First-principles data

Lu2NbO8V (I-4) by SevenNet-0 (machine-learned potential) => volume per atom 11.9 Å³/atom
Cu2ZnSiS4 (Pmn21), -3.6% biaxial strain in the (001) plane by PET-OMat-S (machine-learned potential) => volume per atom 17.5 Å³/atom [lab value: unstrained Cu2ZnSiS4 (Pmn21): volume 18.26 Å³/atom (296 K, diffraction)]
TiMoAl4 (Amm2) by DFT (LDA) => volume per atom 14.8 Å³/atom
AlGa2N3 (P3m1) by PET-OMat-S+D3(BJ) (machine-learned potential) => volume per atom 11.1 Å³/atom
α-quartz GeO2 (P3221) by DFT (PBE) => volume per atom 14.3 Å³/atom [lab value: volume 13.54 Å³/atom (298 K, diffraction)]
L12 ScAl3 (Pm-3m) by vdW-DF-C09 => volume per atom 17.2 Å³/atom
GePt2Ru2Si3 (Pm), under biaxial strain of -3% in the (001) plane by DFT (PBE) => volume per atom 14.3 Å³/atom
P3TlY2 (P-6m2) by DFT (PBEsol) => volume per atom 22.6 Å³/atom
HfO8TiV2 (C222), under biaxial strain of -1% in the (010) plane by DFT (PBEsol) => volume per atom 11.5 Å³/atom
K2SeBr6 (potassium hexabromoselenate(IV)) (Fm-3m), uniaxially strained by +2% along [111] by DFT (r2SCAN) => volume per atom 32.4 Å³/atom [lab value: unstrained K2SeBr6 (Fm-3m): volume 30.91 Å³/atom (diffraction)]
Au6Rb4S5 (P31m) by DFT (PBEsol) => volume per atom 29.7 Å³/atom [lab value: Au6Rb4S5 (P-62c): volume 28.63 Å³/atom (diffraction)]
BaBiFZn (P4/nmm) by PET-MAD-S 1.6+D3(BJ) (machine-learned potential) => volume per atom 24.5 Å³/atom